Calculated properties

r²SCAN run on AlIn5AsNSb4 (space group Pm) finished: calculated energy gap = 0.00 eV
PBEsol run on LaSbTe (space group P4/nmm) finished: length of lattice vector a = 4.362 angstrom, unit cell dimension c = 9.477 angstrom [experimental value: a = 4.44 Å]